{"formula": "K2Mn3S4", "sg": "Ibam", "xc": "r2SCAN+rVV10", "highest magnetic moment on any atom [Bohr magnetons]": 4.05, "saturation magnetisation μ_0M_s [T]": 0.00, "magnetic energy difference ΔE = E_other − EFM (lowest-energy other order) [meV per magnetic atom]": -336}
{"formula": "orthorhombic MnCrTe2", "sg": "Pmma, No. 51", "xc": "PBE", "highest magnetic moment on any atom [Bohr magnetons]": 4.01, "saturation magnetisation μ_0M_s [T]": 0.00, "magnitude of the spin polarization at the Fermi level [%]": 0.0, "magnetic energy difference ΔE = E_other − EFM (lowest-energy other order) [meV per magnetic atom]": -15}
{"formula": "cubic CdMn2Te4", "sg": "Fd-3m, No. 227", "xc": "r2SCAN", "highest magnetic moment on any atom [Bohr magnetons]": 4.15, "saturation magnetisation μ_0M_s [T]": 0.45, "magnitude of the spin polarization at the Fermi level [%]": 100, "magnetic energy difference ΔE = E_other − EFM (lowest-energy other order) [meV per magnetic atom]": 69}
{"formula": "cubic antiperovskite Mn3ZnC", "lab value": "ordered moment 1.3 μB (powder, for Mn, 295 K, neutron diffraction), saturation moment per atom 0.948 μB (perovskite, ferromagnetic, per Mn atom)", "xc": "PBE", "highest magnetic moment on any atom [Bohr magnetons]": 2.09, "saturation magnetisation μ_0M_s [T]": 1.40, "magnitude of the spin polarization at the Fermi level [%]": 34, "magnetic energy difference ΔE = E_other − EFM (lowest-energy other order) [meV per magnetic atom]": 44}
{"formula": "monoclinic VP2O7", "sg": "P21, No. 4", "xc": "r2SCAN", "highest magnetic moment on any atom [Bohr magnetons]": 0.81, "saturation magnetisation μ_0M_s [T]": 0.09, "magnetic energy difference ΔE = E_other − EFM (lowest-energy other order) [meV per magnetic atom]": 1}
{"formula": "orthorhombic Mn2CrCl6", "sg": "Pnnm, No. 58", "xc": "r2SCAN+U+rVV10", "highest magnetic moment on any atom [Bohr magnetons]": 4.44, "saturation magnetisation μ_0M_s [T]": 0.00, "magnetic energy difference ΔE = E_other − EFM (lowest-energy other order) [meV per magnetic atom]": -27}
{"formula": "HfCuAl", "sg": "Imma", "xc": "r2SCAN", "highest magnetic moment on any atom [Bohr magnetons]": 0.49, "saturation magnetisation μ_0M_s [T]": 0.23, "magnitude of the spin polarization at the Fermi level [%]": 8, "magnetic energy difference ΔE = E_other − EFM (lowest-energy other order) [meV per magnetic atom]": 11}
{"formula": "La2MgVO6", "sg": "P21/c", "xc": "r2SCAN+U", "highest magnetic moment on any atom [Bohr magnetons]": 0.78, "saturation magnetisation μ_0M_s [T]": 0.10, "magnetic energy difference ΔE = E_other − EFM (lowest-energy other order) [meV per magnetic atom]": 2}
{"formula": "monoclinic NbMoCl7", "sg": "C2/m, No. 12", "xc": "r2SCAN+U+rVV10", "highest magnetic moment on any atom [Bohr magnetons]": 2.15, "saturation magnetisation μ_0M_s [T]": 0.00, "magnetic energy difference ΔE = E_other − EFM (lowest-energy other order) [meV per magnetic atom]": -4}
{"formula": "tetragonal ScCrO4", "sg": "I41/amd, No. 141", "xc": "r2SCAN+U", "highest magnetic moment on any atom [Bohr magnetons]": 0.81, "saturation magnetisation μ_0M_s [T]": 0.17, "magnetic energy difference ΔE = E_other − EFM (lowest-energy other order) [meV per magnetic atom]": 6}
{"formula": "triclinic CrVO3(PO4)", "sg": "P1, No. 1", "xc": "r2SCAN+U", "highest magnetic moment on any atom [Bohr magnetons]": 1.72, "saturation magnetisation μ_0M_s [T]": 0.20, "magnetic energy difference ΔE = E_other − EFM (lowest-energy other order) [meV per magnetic atom]": 5}
{"formula": "Co3Ni", "sg": "P63/mmc", "xc": "r2SCAN", "highest magnetic moment on any atom [Bohr magnetons]": 1.94, "saturation magnetisation μ_0M_s [T]": 1.67, "magnitude of the spin polarization at the Fermi level [%]": 48, "magnetic energy difference ΔE = E_other − EFM (lowest-energy other order) [meV per magnetic atom]": 122}